First-principles data

With r2SCAN+rVV10, we obtain for the (015) surface of AgSbSe2 (space group Pnma) an ionization energy of 5.36 eV.
Calculations on BaIn2P2 (space group P63/mmc) with DFT-HSE06 yield a computed least direct gap of 0.79 eV and a computed band gap with spin-orbit coupling of 0.79 eV.
Calculations on the (100) surface of SrPdAl6 (space group P4/mmm) with DFT-r2SCAN yield a surface energy of 1.13 J/m2.
With optB86b-vdW, we obtain for SnO (space group Cmce) a density of 6.28 g/cm³ and an energy above competing phases of 120 meV/atom. Experimentally, SnO (tetragonal, P4/nmm) has a density of 6.45 g/cm³ (298 K).
Calculations on Li2Pb2S3 (space group P-3m1) with DFT-HSE06 yield a computed band gap of 1.62 eV.
Calculations on K2AgVSe4 (space group Fddd) with DFT-r2SCAN yield an electronic permittivity by r2SCAN of 5.48.
With DFT-HSE06, we obtain for LiAlMo2O8 (space group P-1) a computed least direct gap of 5.06 eV.
With r2SCAN+rVV10, we obtain for CdIn4As4Se (space group R3m) a volume of 28.2 Å³/atom.
With DFT-PBEsol, we obtain for Nb14S5 (space group Pnma) a volume of 16.0 Å³/atom. In experiments on Nb14S5 (Pnma), the volume is 16.24 Å³/atom (diffraction).
Calculations on Pd7Ag6 (space group R-3m) with DFT-r2SCAN yield a density of 10.67 g/cm³, an energy above competing phases of 88 meV/atom, a cohesive energy of 3.51 eV/atom and a states at Fermi level of 0.65 per eV per atom.
Calculations on ScZr4Te4 (space group I4/m) with r2SCAN+rVV10 yield an energy of formation of -0.95 eV/atom.
With r2SCAN, against HSE06's band edges, we obtain for Bi on Hf's site in Sr2HfO4 (space group P42/ncm) a defect's donor level, below the conduction-band bottom of 2.58 eV, a defect's acceptor level, above the valence-band top of 2.85 eV and a defect's deepest level, from the nearer band edge of 2.58 eV.
Calculations on Ca2CeO4 (space group Pbam) with DFT-HSE06 yield a computed band gap of 4.13 eV.
With G0W0 with spin-orbit coupling, we obtain for orthorhombic MgGeN2 (space group Pna21) a computed band gap of 4.60 eV. When MgGeN2 (Pna21) is measured, the band gap is 4.28 eV (film, optical transmittance).
With DFT-HSE06, we obtain for Pr3Ga5O12 garnet (remark: 4f levels left out) a computed band gap of 4.88 eV.
With DFT-r2SCAN, we obtain for the (101) surface of CaAuCd (space group Pnma) a work function of 3.13 eV.
Calculations on Hf3ZrC2 (space group R-3m) with DFT-r2SCAN yield a bulk modulus of 137 GPa.
Calculations on the (102) surface of ordered Mg0.5Cd0.5SiP2 (space group I-4) with DFT-r2SCAN yield a surface energy of 0.88 J/m2.
With DFT-r2SCAN, we obtain for TaSi (space group Pnma) a density of 11.46 g/cm³, an energy above competing phases of 150 meV/atom, a cohesive energy of 6.70 eV/atom and a states at Fermi level of 0.49 per eV per atom.
Calculations on Ba4Ta2O9 (space group P-6) with DFT-HSE06 yield a net moment of 0.00 μB/atom.
With DFT-PBEsol, we obtain for ScMo (space group P4/nmm) a shear modulus of 56 GPa and a Young's modulus of 141 GPa.
Calculations on TiNb2O7 (space group Cm) with DFT-HSE06 yield a volume of 13.2 Å³/atom.
Calculations on the (001) surface of HfTa4C5 (space group I4/m) (slab: large) with BEEF-vdW, on RPBE's structures yield an adsorption energy of O by BEEF-vdW of -0.38 eV.
With DFT-HSE06, we obtain for Sb2O(SO4)2 (space group P41212) a computed band gap of 5.67 eV.